Calculated properties

FeAuGa2 intermetallic (Pmma)
functional: r2SCAN
total magnetic moment per atom: 0.61 μB per atom

TiCo (Pm-3m)
functional: LDA
remark: doubtful
total magnetic moment per atom: 0.00 μB per atom

CoNiPdInSb (Pmc2_1), 2:2 superlattice
functional: GAM
remark: doubtful
total magnetic moment per atom: 0.17 μB per atom

TiNbCo4 (Pmma), 2 + 2 superlattice
functional: PBEsol
total magnetic moment per atom: 0.23 μB per atom

Ce2Se2BrCl (P-4m2), 1:1 superlattice
functional: BEEF-vdW
total magnetic moment per atom: 0.33 μB per atom

FePt4Pd3 intermetallic (I4/mmm)
functional: LDA
total magnetic moment per atom: 0.00 μB per atom

Ba2CrWNi2As4 (C222), 2:2 superlattice
functional: PBEsol
total magnetic moment per atom: 0.24 μB per atom

Er2Ir3Ga intermetallic (R-3m)
functional: HSE06
total magnetic moment per atom: 1.02 μB per atom

LaScW2Fe2 (Pmna), 2 + 2 superlattice
functional: r2SCAN
remark: doubtful: it relaxed to a cell whose proportions differ from the given one's by over 8%
total magnetic moment per atom: 0.61 μB per atom

GdAl2 intermetallic (P6/mmm)
functional: r²SCAN+SOC
total magnetic moment per atom: 2.43 μB per atom
lab value: GdAl2 (Fd-3m): saturation moment per atom = 2.277 μB (pendulum magnetometer)

CoCu3 intermetallic (I4/mmm)
functional: HISS
total magnetic moment per atom: 0.48 μB per atom

vanadium(IV) selenide (VSe2) (R3m)
functional: v2-sregTM
total magnetic moment per atom: 0.30 μB per atom

manganese aluminum gallium germanide Mn2Al4GaGe (P-6m2), 1:1 superlattice
functional: LDA
total magnetic moment per atom: 0.04 μB per atom

chromium iron silicide CrFeSi2 (Fm-3m)
functional: LDA
total magnetic moment per atom: 0.00 μB per atom

LaGdTa2O8 (P2), 1 + 1 superlattice
functional: PBEsol
total magnetic moment per atom: 0.58 μB per atom

HfVSe4 (P-3m1), 2 + 2 superlattice
functional: r²SCAN+SOC
total magnetic moment per atom: 0.18 μB per atom

MoCo3Ni4 (I4/mmm)
functional: PBEsol
total magnetic moment per atom: 0.58 μB per atom

Fe3Cd (Pm-3n)
functional: optPBE-vdW
total magnetic moment per atom: 1.82 μB per atom

Pd4CoNi (P4/nmm)
functional: r2SCAN
total magnetic moment per atom: 0.73 μB per atom

MnCu4ZnAl2 (P4/mmm)
functional: LDA
total magnetic moment per atom: 0.37 μB per atom

TiNbCu4Al2 intermetallic (P4/mmm), 2:2 superlattice
functional: PBEsol
total magnetic moment per atom: 0.07 μB per atom

FeIr4ZnGa2 intermetallic (P4/mmm)
functional: HISS
total magnetic moment per atom: 0.56 μB per atom

Fe2CuCo2NiCd2 (P-4m2)
functional: rev-vdW-DF2
total magnetic moment per atom: 1.04 μB per atom

MgZrCo2Ni2 intermetallic (Imm2), 1:1 superlattice
functional: LDA
total magnetic moment per atom: 0.19 μB per atom